Simulation summary

r²SCAN gives the (010) surface of Ti3TaO3N (Amm2) an E_surf of 2.1 J/m². r2SCAN+rVV10 predicts that MgAl2SiSb4 (I-4) has a ΔH_f of -0.1 eV/atom. r²SCAN gives Ir₂Ru₃V (P6̄2m) a compression modulus of 332 GPa. r²SCAN predicts that dolomite-type MgSnB₂O₆ has a density of 4.51 g/cm^3, a decomposition energy (negative if stable) of -22 meV atom⁻¹ and a cohesive energy of 5.95 eV/atom. r²SCAN predicts that Ni₃Ca₂ (R3̄m) (remark: the magnetic order is undecided) has a magnetic moment per atom of 0.1 μB/atom. r2SCAN+D4 predicts that GeF₂ (Pnma) has a cell volume per atom of 16 Å3/atom. As measured, GeF2 (P212121) has a volume of 16.73 Å³/atom (diffraction). r²SCAN gives SnSrTe₂(0001) surface (P3̄m1) an E_surf of 0.2 J/m². r²SCAN predicts that Ga₁₂BaO₁₉ (P6₃mc) has a ΔH_f of -2.2 eV/atom.